{"formula": "pyrite-type MnSe2", "sg": "Pa-3", "experimental value": "MnSe2 (P-3m1): saturation moment per atom 1.3 μB (monolayer, film, approximate, MBE-grown on GaSe-seeded GaAs)", "xc": "B3LYP", "remark": "in its own antiferromagnetic order", "net spin moment [μB/atom]": 0.00}
{"formula": "Heusler Ru2MnSi", "xc": "revTPSS", "remark": "in its own antiferromagnetic order", "net spin moment [μB/atom]": 0.00}
{"formula": "Na2Ti2As2O", "sg": "I4/mmm, No. 139", "xc": "B3LYP", "remark": "in its own antiferromagnetic order", "net spin moment [μB/atom]": 0.00}
{"formula": "B20 FeGe", "experimental value": "saturation moment per atom 0.5 μB (cubic B20)", "xc": "vdW-DF3-opt2", "net spin moment [μB/atom]": 0.52}
{"formula": "B2 YIr", "sg": "Pm-3m, No. 221", "xc": "MS2", "net spin moment [μB/atom]": 0.00}
{"formula": "PbFeO(BO3)", "sg": "Pnma", "xc": "BEEF-vdW", "remark": "in its own antiferromagnetic order", "net spin moment [μB/atom]": 0.00}
{"formula": "Mn2ZnAs2", "sg": "P-3m1", "xc": "r2SCAN+rVV10", "remark": "in its own antiferromagnetic order", "net spin moment [μB/atom]": 0.00}
{"formula": "C15 ZrZn2", "experimental value": "saturation moment per atom 0.05667 μB (quoted from earlier work)", "xc": "r2SCAN+D3", "net spin moment [μB/atom]": 0.36}
{"formula": "Mn3Sn", "sg": "P63/mmc, No. 194", "xc": "vdW-DF2", "remark": "in its own antiferromagnetic order", "net spin moment [μB/atom]": 0.00}
{"formula": "C15 ZrMo2", "xc": "SCAN", "net spin moment [μB/atom]": 0.00}
{"formula": "Ba2CuTeO6", "sg": "C2/m, No. 12", "xc": "HSE06+D3", "remark": "in its own antiferromagnetic order", "net spin moment [μB/atom]": 0.00}
{"formula": "ZnCr2O4", "sg": "Fd-3m", "xc": "r2SCAN", "remark": "in its own antiferromagnetic order", "net spin moment [μB/atom]": 0.00}